Computed values

With Boltzmann equation in r²SCAN, with Mg's mass set to 65.4, we obtain for Mg3MoN4 (Pmn21) (temperature: 300, mass of: Mg, mass: 65.4) an average lattice thermal conductivity at 300 K (BTE, r2SCAN) with the atomic mass of one element changed of 31.66 W/(m K), a phonon thermal conductivity κph in the highest-κ direction at 300 K, from the Boltzmann equation with r2SCAN and a modified mass for one element of 33.84 W/(m K), a lattice thermal conductivity along the least conductive direction at 300 K (BTE, r2SCAN, one element's atomic mass modified) of 28.48 W/(m K), a r2SCAN-BTE phonon thermal conductivity anisotropy factor (highest/lowest direction) at 300 K after changing the atomic mass of one element of 1.19, an isotopically pure average lattice thermal conductivity at 300 K (r2SCAN, BTE, one element's mass changed) of 34.82 W/(m K) and a mean fractional linewidth ⟨Γ/ω⟩ at T = 300 K from the phonon BTE (r2SCAN, one element assigned a different mass) of 1.07 %.

With HSE06, we obtain for La3CuSiSe7 (P63) a calculated VBM–CBM gap of 2.27 eV.

With r²SCAN+rVV10, we obtain for CsCd (P-1) a mass per unit volume of 4.40 g cm⁻³, a formation energy with respect to competing phases of 22 meV atom⁻¹, a cohesive energy per atom of 1.08 eV per atom and a N(EF) of 0.56 per eV per atom.

With Eliashberg theory (on r²SCAN's linear response, with PBEsol's spin-orbit correction), we obtain for SnP (I4mm) a Sommerfeld constant from r2SCAN with any spin-orbit coupling correction included of 1.58 mJ/(mol K²), a superconducting transition temperature from anisotropic Eliashberg theory in r2SCAN, including any correction for spin-orbit coupling of 0.2 K, an electron-phonon coupling constant of 0.37, a superconducting critical temperature Tc from the isotropic Eliashberg equations of 0.2 K, a clean-limit London penetration depth (r2SCAN, with any spin-orbit correction) of 31 nm and an intrinsic coherence length ξ0 (r²SCAN, SOC-corrected where applicable) of 8708 nm. In the lab, SnP (Fm-3m) shows a superconducting temperature of 2.8 K.

Calculations on ScRu2Al (P4/mmm) with r2SCAN yield a volume of 14.7 A^3/atom.

With r2SCAN, we obtain for Au4(SO4)Te (P213) a net magnetic moment μ of 0.00 μB/atom.

Calculations on ZnFeGe2O6 (C2/c) with r²SCAN+U yield an incompressibility of 112 GPa.

With PBEsol, we obtain for shirokshinite (KNaMg2Si4O10F2) an ε_inf of 2.49, a lowest zone-centre optical mode frequency of 59 cm^-1 and a maximum phonon frequency ω_max at Γ (with NAC) of 1118 cm^-1.

Calculations on SrGaTaO5 (C2/c) with r2SCAN yield a net magnetic moment μ of 0.00 μB/atom.

Calculations on NbPd6Tl (P4/mmm) with r2SCAN yield a net magnetic moment μ of 0.00 μB/atom.

Calculations on alpha-SnWO4 with r2SCAN (remark: without LO-TO splitting) yield a highest Γ-point phonon frequency of 974 cm^-1. In experiments on SnWO4 (Pnna), the highest zone-centre phonon is 778 cm⁻¹ (powder, micro-Raman spectroscopy).

With r2SCAN, we obtain for the (111) surface of ScRhGa3 (Pm-3m) a surface energy σ of 1.41 J/m2.